Calculations on Pb substituting for Al (site 2 of 3) in Al3GaO6 [R3] (1 in 12) with vdW-DF-cx yield a net spin magnetic moment per cell of 0.937 μ_B and a max. atomic spin moment m_s of 0.249 μ_B.

Calculations on a (11-20)-oriented surface of Ag-In compound Ag2In [R3m] (t_film = 6.1 Å) with r2SCAN meta-GGA (remark: doubtful) yield a density of states within about 0.2 eV of the Fermi energy of 0.392 states/eV per atom.

Calculations on In_Pb (next to 2 S and 4 Se) in ordered PbS0.5Se0.5 [P4mm] (1 of 16 replaced) with rev-vdW-DF2 yield a computed energy separation between the highest filled and lowest empty states of 0.000 eV.

Calculations on titanium [Cmcm] with PBE+SOC yield a density of states within about 0.4 eV of the Fermi energy of 1.188 states/eV per atom.

Calculations on the CGeSi2 (11-20) surface [P3m1] (t_film = 3.4 Å) with DFT (PBE) (remark: doubtful: it includes the strain energy of another functional's geometry) yield a surface energy of 0.34 J/m2.

Calculations on the (11-20) surface of CdGeO3 [R-3c] (5.3 Å film) with r2SCAN meta-GGA yield an ionization potential (IP) of 6.41 eV.

When undoped SSe5Sn3 (alloy, P-3m1) is measured, the optical gap is 1.41 eV (300 K, piezoreflectance). With r2SCAN+rVV10, we obtain for neutral Vac_Se (site 5 of 5) in SSe5Sn3 [P3m1] (36-atom simulation cell) a computed largest E_g near the Fermi energy of 0.304 eV and a computed energy separation between the highest filled and lowest empty states of 0.304 eV.

Calculations on a (11-20)-oriented surface of titanium platinum nickel germanide Ti2PtNiGe2 [R3m] (t_film = 4.1 Å) with MACE-MPA-0 (machine-learned potential) yield a surface energy of 1.59 J/m2.

Calculations on a two-dimensional crystal of S2Se2SnV [C2/m] (2 monolayers) with vdW-DF2 yield a density of states within about 0.2 eV of the Fermi energy of 0.506 states/eV per atom, a spin polarization P close to the Fermi level of 56.82 % and a max. atomic spin moment m_s of 1.084 μ_B.

With DFT (PBEsol), we obtain for a neutral H interstitial in Al2AsSb [R3m] (28-atom cell) a maximum host-atom displacement Δr_max of 0.539 Å.

With DFT-LDA, we obtain for neutral Se_Ga (next to 1 Ga and 3 S) in ordered GaSe0.5S0.5 [P-6m2] (32-atom supercell, elemental reference states) (remark: doubtful: it includes the strain energy of another functional's geometry) an E_form of 2.62 eV.

Calculations on a two-dimensional crystal of ordered FeS0.5Se0.5 [P21/m] (3 monolayers) with rVV10 (remark: doubtful) yield a cleavage energy E_cl of 0.49 J/m2.

Calculations on the osmium ruthenium phosphide OsRu3P8 [C2/m] with PET-OMat-S (machine-learned potential) yield an average volume per atom of 14.8 Å^3/atom.

Experiment gives undoped In2S3 (β, I41/amd) a band gap of 2.0 eV (direct). With HSE06@PBE, we obtain for Ga substituting for In (5-fold site) in In2S3 [P61] (1 in 12) a computed largest E_g near the Fermi energy of 2.655 eV and a computed energy separation between the highest filled and lowest empty states of 2.655 eV.

With r2SCAN+D3(BJ), we obtain for a two-dimensional crystal of Bi4GeSe8Sn [Cm] (1L) a mean NN distance of 2.817 Å, a distance between the outermost atomic planes of 10.90 Å, a cell parameter a of 4.083 Å and a b-axis lattice constant of 7.072 Å.

Calculations on Cl_O (site 1 of 2) in strontium calcium copper oxide SrCa2Cu3O6 [P2/m] (1 of 12 replaced) with r2SCAN meta-GGA yield a ΔE_sub of 1.91 eV.